Simulation summary

ordered Al0.75Ga0.25As (P-43m), neutral native gallium interstitial, 32-atom cell by r2SCAN (remark: doubtful) -> calculated largest spacing between adjacent energy levels near the Fermi level 0.955 eV; vs experimental value: undoped Al0.75Ga0.25As (alloy, F-43m): band gap = 2.0 eV (300 K, indirect, Schottky barrier photoresponse)
Mg2ZnO3 (P2_1/m) by HSE03 -> calculated largest spacing between adjacent energy levels near the Fermi level 4.678 eV, calculated HOMO-LUMO gap 4.678 eV
hexagonal GdH3O3 by PBE -> calculated largest spacing between adjacent energy levels near the Fermi level 3.287 eV, calculated HOMO-LUMO gap 3.287 eV
In3P2Sb (I-4m2), neutral antimony on the phosphorus site, 30-atom cell by HSE06 -> calculated largest spacing between adjacent energy levels near the Fermi level 0.869 eV, calculated HOMO-LUMO gap 0.869 eV
ordered ZnS0.25Se0.5Te0.25 (P3m1), neutral native selenium interstitial, 32-atom cell by HSE06@PBE -> calculated largest spacing between adjacent energy levels near the Fermi level 1.327 eV, calculated HOMO-LUMO gap 1.327 eV
orthorhombic SnSe (Pnma) by LDA (VWN) -> calculated largest spacing between adjacent energy levels near the Fermi level 0.483 eV, calculated HOMO-LUMO gap 0.483 eV; vs experimental value: band gap = 0.88 eV (polycrystal, 95% dense, UV-Vis-NIR reflectance)
ordered Sc0.25Al0.75N (Pm-3m), neutral scandium on the aluminum site, 32-atom cell by HSE06 -> calculated largest spacing between adjacent energy levels near the Fermi level 2.699 eV, calculated HOMO-LUMO gap 2.699 eV
InGa2N3 (Cmc2_1), silicon-on-gallium substitution (site 2 of 2), 25% Si by LDA -> calculated largest spacing between adjacent energy levels near the Fermi level 0.478 eV, calculated HOMO-LUMO gap 0.000 eV